First-principles data

Crystal & Space group & System & lab value & Functional & Result \\
\hline
BiMgN4SbZn & Pc, monoclinic & under biaxial strain of +2% in the (001) plane, other dimensions fixed & - & DFT (PBEsol) & E_onset (α = 10 μm⁻¹) 1.581 eV; R at 589 nm 25.81 %; index of refraction at 589 nm 2.584; optical constant k at λ = 589 nm 1.042; index of refraction at 193 nm 2.036; optical constant k at λ = 193 nm 1.668 \\
NbSeS & P-3m1 & P-3m1 order with 25% unlike pairs & - & MS0 & DOS within ~0.4 eV of E_F 0.526 states/eV per atom \\
Hf10PdPt & C2/m & - & - & DFT (r2SCAN) & Θ_D (elastic) 222.8 K \\
monoclinic NiO4W & - & +4.5% [010] uniaxial strain & NiO4W (P2/c): ordered moment 2.25 μB (for Ni, by neutron diffraction, on a single crystal) & WC & maximum local spin moment 1.571 Bohr magnetons \\